{"compound": "In4AlGaAs4Sb2", "space_group": "P3m1", "method": "DFT-r2SCAN", "calculated minimum vertical band gap [eV]": 0.157}
{"compound": "triclinic Tl2SiSe3", "space_group": "P-1", "method": "DFT-HSE06", "calculated minimum vertical band gap [eV]": 2.208}
{"compound": "orthorhombic ZnCdSeTe", "space_group": "Pmm2", "method": "PBE+D3(BJ)", "calculated minimum vertical band gap [eV]": 0.671}
{"compound": "trigonal calcium cadmium antimonide CaCd2Sb2", "space_group": "P-3m1", "method": "GW (G0W0@PBE)", "remark": "doubtful: the step to a band edge, which was taken from another method's bands, may not hold here", "calculated minimum vertical band gap [eV]": 0.578}
{"compound": "monoclinic aluminum indium nitride Al3InN4", "space_group": "Cm", "system": "+1.5% uniaxial strain along [010], other dimensions held", "method": "HSE06@PBE", "calculated minimum vertical band gap [eV]": 3.485}
{"compound": "trigonal YGe2SbTe5", "space_group": "P3m1", "system": "at 2 GPa", "method": "DFT-PBE", "calculated minimum vertical band gap [eV]": 0.424}
{"compound": "monoclinic Sn3GeO4", "space_group": "Cm", "system": "-1% uniaxial strain along [001]", "method": "HSE06@PBE", "calculated minimum vertical band gap [eV]": 2.240}
{"compound": "calcium tin oxide CaSnO2", "system": "freestanding sheet, +0.8% biaxial strain in its plane", "method": "DFT-PBE", "calculated minimum vertical band gap [eV]": 1.928}
{"compound": "orthorhombic magnesium cadmium selenide MgCd3Se4", "space_group": "Amm2", "system": "+3% uniaxial strain along [100]", "method": "HSE06@PBE", "calculated minimum vertical band gap [eV]": 1.589}
{"compound": "zinc selenide ZnSe", "system": "+0.5% biaxial strain in the (001) plane", "method": "PBEsol0", "calculated minimum vertical band gap [eV]": 2.472, "measured": "ZnSe (F-43m): band gap 2.7 eV (p-type)"}
{"compound": "LuYAl2O6", "space_group": "P4/mmm", "method": "r2SCAN+rVV10", "calculated minimum vertical band gap [eV]": 4.174}
{"compound": "SnBiSbTe4", "system": "freestanding sheet", "method": "vdW-DF", "calculated minimum vertical band gap [eV]": 0.944}
{"compound": "rhombohedral BaCaF2Cl2", "space_group": "R-3m", "system": "at 2 GPa", "method": "HSE06@PBE", "calculated minimum vertical band gap [eV]": 5.330}
{"compound": "InAlP2", "space_group": "P3m1", "method": "GW (G0W0@PBE)", "calculated minimum vertical band gap [eV]": 2.353, "measured": "Al0.5In0.5P (alloy, F-43m): smallest direct gap 2.69 eV (film, 5 K)"}
{"compound": "alpha-Al2O3", "system": "at 6 GPa", "method": "DFT-PBEsol", "calculated minimum vertical band gap [eV]": 6.318, "measured": "Al2O3 (sapphire, R-3c) at ambient pressure: band gap 9.0 eV"}
{"compound": "tetragonal Cs2SiCl2F4", "space_group": "I4/mmm", "system": "+1% biaxial strain in the (110) plane", "method": "HSE06@PBE", "calculated minimum vertical band gap [eV]": 6.959}
{"compound": "trigonal gallium aluminum nitride Ga2AlN3", "space_group": "P3m1", "system": "-0.75% biaxial strain in the (0001) plane", "method": "HSE06@PBE", "calculated minimum vertical band gap [eV]": 3.730, "measured": "Ga2AlN3 (alloy, P63mc): band gap 4.09 eV (film, photoluminescence peak)"}
{"compound": "monoclinic indium gallium aluminum nitride In2Ga3Al3N8", "space_group": "Pm", "system": "+0.5% biaxial strain in the (100) plane", "method": "PBE0@PBE", "calculated minimum vertical band gap [eV]": 3.311}
{"compound": "TiZrO4", "space_group": "P21/m", "method": "DFT-r2SCAN", "calculated minimum vertical band gap [eV]": 3.231, "measured": "TiZrO4 (alloy, Pbcn): band gap 3.65 eV (diffuse reflectance at room temperature)"}
{"compound": "orthorhombic AlGaAsP", "space_group": "Pmm2", "system": "-2.4% biaxial strain in the (010) plane", "method": "HSE06@PBE", "calculated minimum vertical band gap [eV]": 1.728}
{"compound": "antifluorite Rb2S", "system": "at 1 GPa", "method": "HSE06@PBE", "calculated minimum vertical band gap [eV]": 3.619}
{"compound": "monoclinic ZrO2", "space_group": "P21/c", "method": "HSEsol", "calculated minimum vertical band gap [eV]": 5.197, "measured": "smallest direct gap 5.3 eV (monoclinic, electron energy loss spectroscopy)"}
{"compound": "hexagonal BN", "system": "-3% biaxial strain in the (0001) plane, other dimensions held", "method": "DFT-r2SCAN", "calculated minimum vertical band gap [eV]": 4.468, "measured": "BN (hexagonal (layered), P63/mmc): smallest direct gap 6.42 eV (film, 300 K, photocurrent excitation spectroscopy)"}
{"compound": "geikielite (MgTiO3)", "space_group": "R-3", "method": "HSE06+D3(BJ)", "calculated minimum vertical band gap [eV]": 5.361, "measured": "band gap 3.7 eV (298 K)"}
{"compound": "orthorhombic Ti2N2O", "space_group": "Cmc2_1", "system": "-3% uniaxial strain along [001]", "method": "rVV10", "calculated minimum vertical band gap [eV]": 2.153}
{"compound": "trigonal In4BSc3N8", "space_group": "P3m1", "method": "HSEsol", "calculated minimum vertical band gap [eV]": 1.318}
{"compound": "tetragonal Ga2Al2PAs3", "space_group": "P-4m2", "method": "GW (G0W0@PBEsol)", "calculated minimum vertical band gap [eV]": 1.758}
{"compound": "cubic TiNF", "space_group": "F-43m", "system": "on the lattice of HfNF", "method": "PBE+U", "calculated minimum vertical band gap [eV]": 2.283}
{"compound": "SnS", "system": "sheet", "method": "DFT-PBE", "calculated minimum vertical band gap [eV]": 1.376}
{"compound": "CdI2-type SnSe2", "method": "DFT-HSE06", "calculated minimum vertical band gap [eV]": 1.383, "measured": "smallest direct gap 1.62 eV (optical measurement)"}
{"compound": "cubic Mg2Ge", "system": "on the lattice of Mg2Si", "method": "optB88-vdW", "calculated minimum vertical band gap [eV]": 1.131, "measured": "unstrained Mg2Ge (antifluorite, Fm-3m): smallest direct gap 1.64 eV (E0 transition at k = 0, tentative assignment, electroreflectance)"}
{"compound": "monoclinic SiO2", "space_group": "C2", "method": "GLLB-SC", "calculated minimum vertical band gap [eV]": 10.29, "measured": "SiO2 (P42/mnm): optical gap 8.75 eV (single crystal, 290 K, optical absorption threshold)"}